Simulation summary

In the lab, TiO2 (TiO2 (B), C2/m) shows a band gap of 3.0 eV (n-type). When the (001) surface of TiO2(B) (space group C2/m) (6.3 Å film) is calculated with LDA, the theoretical band gap is 2.55 eV.
When Ga5InP3Sb2As (space group Pm, monoclinic) is calculated with PBEsol, the theoretical band gap is 0.22 eV.
We ran LDA on a sheet of BeSiCTe (space group R3m) (4 layers) and found that its theoretical band gap is 0.00 eV.
When Hf3Zn2CoGa3 (space group P-6) is calculated with PBEsol, the theoretical band gap is 0.00 eV.
When TaNb5N6 (tantalum niobium nitride) (space group P-62m, hexagonal) is calculated with WC, the theoretical band gap is 0.00 eV.
When the (11-20) surface of Ga2Al3As3Sb2 (space group R3m) (6.2 Å film) is calculated with PBEsol (remark: doubtful: the gap is so narrow that the bands may be crossed or inverted), the theoretical band gap is 0.09 eV.
When Al0.75Ga0.25N (alloy, wurtzite, P63mc) is measured, the band gap is 5.25 eV (film, 300 K, deep-UV photoluminescence). When the (11-20) facet of GaAl3N4 (gallium aluminum nitride) (space group R-3m, rhombohedral) (t_film = 4.4 Å) is calculated with PBE, the theoretical band gap is 0.00 eV.
When Ga2O3 (C2/m) is measured, the band gap is 4.9 eV (direct). When beta-Ga2O3 (space group C2/m, monoclinic) is calculated with PBE0@PBE, the theoretical band gap is 4.38 eV.